First-principles data

When the calcium molybdenum tungsten oxide Ca2MoWO8 (I-4) (m/n superlattice, m = 1, n = 1) is calculated with r²SCAN, the volume is 13.1 Å³/atom.
We ran PBEsol on Mg4ZnSiAl4 (Pmma) (m/n superlattice, m = 2, n = 2) and found that its volume is 18.0 Å³/atom.
When MgCo2In intermetallic (P4/mmm) is calculated with TM (remark: doubtful: it includes the strain energy of another functional's geometry), the energy of formation is 0.10 eV/atom.
We ran r²SCAN on CaLaTeSe (P4mm) (m/n superlattice, m = 2, n = 2) and found that its energy of formation is -2.01 eV/atom.
When the rubidium calcium magnesium antimonide Rb2CaMgSb2 (P-4m2) is calculated with revTPSS, the volume is 37.6 Å³/atom.
We ran r2SCAN+D3(BJ) on a sheet of LuOBr and found that its energy of formation is -3.25 eV/atom.
We ran r²SCAN on V2RuPt intermetallic (Pmmm) (m/n superlattice, m = 2, n = 2) and found that its mean distance from Ru to its 12 nearest neighbours is 2.668 Å.
When the tungsten boride W2B (I4/mcm) is calculated with PBEsol, the energy of formation is -0.30 eV/atom. When it is measured, the formation enthalpy is -65.3 kJ/mol (tetragonal C16 CuAl2-type, 298 K).
When Ti2Zn3Rh3 intermetallic (R-3m) (m/n superlattice, m = 1, n = 1) is calculated with HSE06 (remark: doubtful: it includes the strain energy of another functional's geometry), the energy of formation is -0.51 eV/atom.
When the zirconium tantalum vanadium nitride Zr2TaVN2 (P4mm) is calculated with PET-OMat-S (machine-learned potential), the shear modulus (Hill average) is 108.7 GPa, the Young's modulus (Hill average) is 277.0 GPa, the elastic constant C11 is 317.8 GPa, the elastic constant C12 is 148.7 GPa, the elastic constant C13 is 132.3 GPa and the elastic constant C33 is 376.3 GPa.
We ran rev-vdW-DF2 on GeBiSe (C2/m) and found that its energy of formation is -0.05 eV/atom.
We ran PBEsol on WIr2Pt2 (P4/n) (2 + 2 superlattice) and found that its density of states within about 0.4 eV of the Fermi level is 0.858 states/eV per atom.
When V2Ru3Ir3 intermetallic (R-3m) (m/n superlattice, m = 2, n = 2) is calculated with PBEsol, the energy of formation is -0.30 eV/atom.
We ran SevenNet-l3i5 (machine-learned potential) on the cobalt aluminum gallium germanide Co4Al4GaGe (P-3m1) (m/n superlattice, m = 2, n = 2) and found that its energy of formation is -0.49 eV/atom.
When Li3AgH4Se2S2 (P1) (m/n superlattice, m = 1, n = 1) is calculated with r²SCAN, the volume is 17.5 Å³/atom.
We ran optPBE-vdW on Cu3Au-type NbIr3 and found that its volume is 15.3 Å³/atom. Experiment gives it a volume of 14.72 Å³/atom (diffraction).